Ga4NPAs2 (Pm) | MACE-MPA-0 (machine-learned potential) | volume: 19.7 Å³/atom
CdMgSeTe (R3m) | DFT-PBEsol | volume: 30.2 Å³/atom
GaCuPtIr (F-43m) | DFT-r2SCAN | volume: 13.6 Å³/atom
AuAgRhSc (Pmmm) | PET-MAD-S 1.6 (machine-learned potential) | volume: 16.6 Å³/atom
zinc-blende indium(III) antimonide | DFT-r2SCAN | volume: 35.3 Å³/atom [expt.: volume 33.98 Å³/atom (diffraction)]
CaYCuSi (F-43m) | PET-OMat-S (machine-learned potential) | volume: 21.7 Å³/atom
RuSr2BO6 (Fm-3m) | DFT-HSE06 (remark: not the ground state) | volume: 10.2 Å³/atom
MoTa2O8 (Cmm2) | AM05 | volume: 13.8 Å³/atom
Ni2CuCa2 (Immm) | DFT-r2SCAN | volume: 18.2 Å³/atom
InAl3P2Sb2 (Cm), +2% biaxial strain in the (001) plane | DFT (LDA) | volume: 25.7 Å³/atom
PbCaSe2 (R-3m) | DFT-r2SCAN | volume: 28.1 Å³/atom
AlGa2In2As5 (I-4m2), -0.8% biaxial strain in the (001) plane | DFT-HSE06 | volume: 24.8 Å³/atom
InPS3Se (P1), +3% uniaxial strain along [001] | N12 | volume: 26.2 Å³/atom
ZrLiSe2 (P-3m1), +1.5% uniaxial strain along [0001] | r2SCAN+SOC | volume: 20.4 Å³/atom
GaZnHf4C2 (P-6m2) | DFT-HSE06 | volume: 16.5 Å³/atom
ZnCdSe2 (R3m), +1% biaxial strain in the (0001) plane | Stillinger-Weber (force field) | volume: 25.4 Å³/atom
Cs2SnHgBr6 (R-3), +1.2% biaxial strain in the (0001) plane | MACE-MPA-0+D3(BJ) (machine-learned potential) | volume: 37.4 Å³/atom
InZnAgTe2Se (P1) | DFT-PBEsol | volume: 29.2 Å³/atom
AlCu2Mo (P63/mmc) | r2SCAN+D3(BJ)-ATM | volume: 13.6 Å³/atom
SnSi4Ge2C (Cm), -3% biaxial strain in the (001) plane | GFN1-xTB (tight binding) | volume: 19.5 Å³/atom
CuPt3Al8 (Pm-3m) | MACE-MPA-0 (machine-learned potential) | volume: 17.1 Å³/atom
AlTe (R3m), at 2 GPa | rev-vdW-DF2 | volume: 29.3 Å³/atom
Pd2LaMg (P4/mmm) | r2SCAN+SOC | volume: 20.2 Å³/atom
La2Ir2Zn (Immm) | DFT-PBEsol | volume: 21.3 Å³/atom
Ga2Ag2Sr (I4/mmm) | DFT-HSE06 | volume: 22.4 Å³/atom
AgYOS (R-3m) | MACE-MPA-0 (machine-learned potential) | volume: 17.8 Å³/atom
ThCs2Cl4IBr (Cm) | SevenNet-0+D3(BJ) (machine-learned potential) | volume: 36.7 Å³/atom
AuCuSb2Se4 (I-4) | DFT-HSE06 | volume: 28.7 Å³/atom
CdMgTe2 (P-4m2) | DFT-PBEsol | volume: 33.8 Å³/atom
antiperovskite SnSc3C | PET-OMat-S (machine-learned potential) | volume: 18.7 Å³/atom
IrLiRb2Br6 (P-3m1) | DFT-PBEsol | volume: 29.6 Å³/atom
Ge2S3Se (P-3m1) | HSE06+D3(BJ) | volume: 19.5 Å³/atom